{"formula": "Ca3NBi", "sg": "P6_3/mmc, hexagonal", "case": "using the Ca3NSb cell parameters", "xc": "PET-MAD-S 1.6 (machine-learned potential)", "lowest optical phonon at the zone centre (negative if imaginary) [cm⁻¹]": 61.31}
{"formula": "Ti5Te", "sg": "Cmmm, orthorhombic", "case": "under 4 GPa", "xc": "PBEsol", "volume [Å³ per atom]": 16.6}
{"formula": "PtSc", "sg": "Pm-3m, cubic", "case": "using the ScNi cell parameters", "observed": "unstrained PtSc (CsCl type, Pm-3m): band gap = 0 eV (a metal, no gap)", "xc": "PBEsol+SOC", "theoretical band gap [eV]": 0.00}
{"formula": "Pb2Hg3Se5", "sg": "R3m, rhombohedral", "xc": "optPBE-vdW", "volume [Å³ per atom]": 34.8}
{"formula": "W4TiHf", "sg": "F-43m, cubic", "xc": "HSE12s", "volume [Å³ per atom]": 17.6}
{"formula": "Mg2Zn3CdS2Se4", "sg": "P1", "case": "-1.5% biaxial strain in the (100) plane", "xc": "HSE06", "lattice constant a [Å]": 6.738, "lattice constant b [Å]": 6.937, "lattice constant c [Å]": 6.957, "density [g/cm³]": 4.342, "mean distance to the nearest neighbour [Å]": 2.410, "shortest distance from Mg to its first shell of neighbours [Å]": 2.418}
{"formula": "LuGaO3", "sg": "R-3c", "xc": "PBEsol", "volume [Å³ per atom]": 10.7}
{"formula": "LiBaInSb2", "sg": "I-4m2", "xc": "LDA", "energy of formation [eV per atom]": -0.70}
{"formula": "Zn2BeS3", "sg": "Imm2, orthorhombic", "case": "under 9 GPa", "xc": "r2SCAN+D3(BJ)-ATM", "volume [Å³ per atom]": 16.1}
{"formula": "Ga3AlAg6Sr2", "sg": "P-6m2, hexagonal", "xc": "HSE06", "theoretical band gap [eV]": 0.00}
{"formula": "SnCaK2O4", "sg": "P2/m, monoclinic", "xc": "r²SCAN", "energy of formation [eV per atom]": -2.14}
{"formula": "Si5C3", "sg": "R3m", "xc": "rMS-RPBEl", "theoretical band gap [eV]": 0.00}
{"formula": "In2Ga3N4Sb", "sg": "Cm, monoclinic", "xc": "r²SCAN", "mean distance from the N site to its 4 nearest neighbours [Å]": 2.080}
{"formula": "Zn4Cs4As3P", "sg": "Imm2, orthorhombic", "xc": "HSE06", "highest zone-centre vibration of the computed cell [cm⁻¹]": 299.2, "energy of mixing from CsZnP and CsZnAs in the P63/mmc structure [meV/atom]": 2.602}
{"formula": "ZnCs2GeTe4", "sg": "I-42m, tetragonal", "xc": "r2SCAN+SOC", "theoretical smallest direct gap [eV]": 1.375}
{"formula": "Al5CoLa", "sg": "P4/mmm, tetragonal", "case": "under 1.5 GPa", "xc": "MACE-MPA-0 (machine-learned potential)", "lowest optical phonon at the zone centre (negative if imaginary) [cm⁻¹]": 115.3}
{"formula": "KMg4SbBi2", "sg": "P4/mmm, tetragonal", "xc": "PBEsol", "energy of formation [eV per atom]": -0.39}
{"formula": "Al4GaSbAs4", "sg": "Imm2, orthorhombic", "case": "under 6 GPa", "xc": "r2SCAN+D4", "volume [Å³ per atom]": 22.1}
{"formula": "shcherbinaite (vanadium(V) oxide)", "case": "biaxially strained by +3% in the (100) plane", "observed": "unstrained V2O5 (Pmmn): band gap = 2.2 eV (indirect)", "xc": "r2SCANh", "theoretical band gap [eV]": 3.26}
{"formula": "silver(I) oxide", "sg": "Fm-3m, cubic", "observed": "Ag2O (Pn-3m): volume = 17.50 Å³/atom (diffraction)", "xc": "LDA", "volume [Å³ per atom]": 14.5}
{"formula": "AlB3P2As2", "sg": "P3m1, trigonal", "xc": "MN15-L", "density of states within about 0.2 eV of the Fermi level [states/eV per atom]": 0.108}
{"formula": "SnTi2PbO6", "sg": "Amm2, orthorhombic", "xc": "SevenNet-l3i5 (machine-learned potential)", "volume [Å³ per atom]": 14.3}
{"formula": "CoMn", "sg": "Pm-3m, cubic", "xc": "PBEsol", "volume [Å³ per atom]": 11.1}
{"formula": "MgZrRhCu", "sg": "F-43m", "xc": "rSCAN", "energy of formation [eV per atom]": -0.45}
{"formula": "ZnMg2O3", "sg": "P-6m2, hexagonal", "case": "ε_biax = +2% in the (0001) plane, all other strains zero", "xc": "evGW@r2SCAN", "theoretical smallest direct gap [eV]": 5.271}
{"formula": "lanthanum scandate", "sg": "R-3, rhombohedral", "case": "using the LaYO3 cell parameters", "observed": "unstrained LaScO3 (Pnma): band gap = 6.0 eV (onset of optical conductivity)", "xc": "GAM", "theoretical smallest direct gap [eV]": 3.001}
{"formula": "Pt2TaSe4Te2", "sg": "C2/m, monoclinic", "xc": "rVV10", "theoretical band gap [eV]": 0.00}
{"formula": "ZnAuCsTe2", "sg": "Cmme, orthorhombic", "xc": "r2SCAN+D3(BJ)-ATM", "static permittivity": 10.3}
{"formula": "BiNa2Cs", "sg": "Pmmn, orthorhombic", "xc": "r2SCAN+rVV10", "remark": "doubtful: it includes the strain energy of another functional's geometry", "energy of formation [eV per atom]": -0.51}
{"formula": "PtMoNb2", "sg": "Fm-3m, cubic", "xc": "LDA", "lowest optical phonon at the zone centre (negative if imaginary) [cm⁻¹]": 114.6}
{"formula": "InPS3Se", "sg": "P1, triclinic", "case": "under uniaxial strain of +3% in the [001] direction", "xc": "HISS", "theoretical smallest direct gap [eV]": 3.752}
{"formula": "LiAg9", "sg": "P4/mmm, tetragonal", "xc": "PBEsol", "volume [Å³ per atom]": 16.4}